formula; space group; system; theory; result; experimental value
B3PAsSb; Cm; +1.6% uniaxial strain along [100]; PET-OMAD-S (machine-learned potential); "average κ_L at 300 K 131.1 W/m-K; isotropic average of the lattice thermal conductivity tensor at 300 K in the absence of isotopic disorder 146.2 W/m-K"; -
rhombohedral Al4C3; -; -2% biaxial strain parallel to (10-10); PET-OMAD-S (machine-learned potential); "average κ_L at 300 K 23.29 W/m-K; κ_L (⊥ c, 300 K) 25.84 W/m-K; κ_L,c(300 K) 18.20 W/m-K; isotropic average of the lattice thermal conductivity tensor at 300 K in the absence of isotopic disorder 23.35 W/m-K"; -
Y2TaVO8; I-4m2; -; PBEsol; "average κ_L at 300 K 3.434 W/m-K; κ_L (⊥ c, 300 K) 3.204 W/m-K; κ_L,c(300 K) 3.895 W/m-K; isotropic average of the lattice thermal conductivity tensor at 300 K in the absence of isotopic disorder 3.436 W/m-K"; -
InP; -; ε_[110] = +0.8%, uniaxial; PET-MAD-S 1.6 (machine-learned potential); "average κ_L at 300 K 70.82 W/m-K; isotropic average of the lattice thermal conductivity tensor at 300 K in the absence of isotopic disorder 71.49 W/m-K"; unstrained InP (cubic, F-43m): thermal conductivity 70 W/(m K)
ZnSnP2; P-4m2; pressurized to 2 GPa; r2SCAN; "average κ_L at 300 K 55.22 W/m-K; κ_L (⊥ c, 300 K) 57.35 W/m-K; κ_L,c(300 K) 50.97 W/m-K; isotropic average of the lattice thermal conductivity tensor at 300 K in the absence of isotopic disorder 66.65 W/m-K"; ZnSnP2 (I-42d) at ambient pressure: thermal conductivity 4.2 W/(m K) (polycrystal, 300 K, flash thermal diffusivity)
CsRbLi2S2; P4mm; -; r2SCAN; "average κ_L at 300 K 1.725 W/m-K; κ_L (⊥ c, 300 K) 2.155 W/m-K; κ_L,c(300 K) 0.865 W/m-K; isotropic average of the lattice thermal conductivity tensor at 300 K in the absence of isotopic disorder 1.735 W/m-K"; -
Al2BP3; P3m1; +3% uniaxial strain along [0001]; PET-OMat-S (machine-learned potential); "average κ_L at 300 K 30.84 W/m-K; κ_L (⊥ c, 300 K) 29.79 W/m-K; κ_L,c(300 K) 32.95 W/m-K; isotropic average of the lattice thermal conductivity tensor at 300 K in the absence of isotopic disorder 30.95 W/m-K"; -
ordered In0.25Ga0.75N; Amm2; -; PET-OMAD-S+D3(BJ) (machine-learned potential); "average κ_L at 300 K 73.78 W/m-K; isotropic average of the lattice thermal conductivity tensor at 300 K in the absence of isotopic disorder 80.14 W/m-K"; In0.25Ga0.75N (alloy, P63mc): thermal conductivity 2.8 W/(m K) (film, 608 nm, 295 K, time-domain thermoreflectance)